DFT results

CsHI₃ in P-1 was studied in r2SCAN+rVV10, where its magnitude of C_Q(H) equals 0.046 MHz and its highest H NQR frequency equals 0.035 MHz.
YRhPd₄ in Cmmm was studied in r2SCAN meta-GGA, where its elastic stiffness constant C11 equals 236 GPa, its elastic stiffness constant C12 equals 128 GPa, its elastic stiffness constant C13 equals 99.3 GPa, its elastic stiffness constant C22 equals 250 GPa, its elastic stiffness constant C23 equals 104 GPa and its elastic stiffness constant C33 equals 290 GPa.
Bi₂O(SO₄)₂ in P-1 was studied in r2SCAN meta-GGA, where its average Bader volume of Bi equals 18.5 Å³, its average Bader volume of S equals 3.5 Å³ and its average Bader volume of O equals 14.9 Å³.
SrCaRhSi in R3m was studied in r2SCAN+rVV10, where its Sr 4d partial density of states at the Fermi level per eV per Sr atom equals 0.65, its Ca 3d partial density of states at the Fermi level per eV per Ca atom equals 0.43, its Rh 4d partial density of states at the Fermi level per eV per Rh atom equals 0.65 and its Si 3p partial density of states at the Fermi level per eV per Si atom equals 0.95.
CaLa₂TiO₆ in R-3 was studied in r2SCAN meta-GGA, where its m*_DOS (electrons) equals 6.2 m0, its effective DOS N_c (T = 300 K) equals 3.9e+20 cm⁻³, its energy separation between the two lowest conduction bands equals 0.18 eV, its hole eff. mass equals 2.0 m0, its hole DOS effective mass equals 4.9 m0 and its effective valence band density of states (300 K) equals 2.7e+20 cm⁻³.
paraelectric LN in R-3c was studied in GW (G₀W₀@r2SCAN), where its theoretical bandgap energy equals 4.03 eV. As measured, LiNbO3 (R3c) has an optical gap of 3.91 eV (UV absorption edge at an absorption coefficient of 20 cm-1).
Within r2SCAN+rVV10, CsTl₂IF₂ in P2₁/m is found to have a first-neighbor distance r(Tl–F) of 2.40 Å, a first-neighbor distance r(Cs–F) of 2.90 Å and a first-neighbor distance r(Tl–I) of 3.34 Å.
CaCu₂In₅ in Immm was studied in r2SCAN meta-GGA (remark: metallic, and in good metals electrons carry most of the heat), where its B/G equals 2.09, its longitudinal elastic wave velocity (v_l) equals 3.79 km s⁻¹, its transverse sound velocity equals 2.05 km s⁻¹, its Debye sound velocity v_D equals 2.29 km s⁻¹, its Debye characteristic temperature equals 242 K and its minimum lattice thermal conductivity κ_min equals 0.55 W/m·K.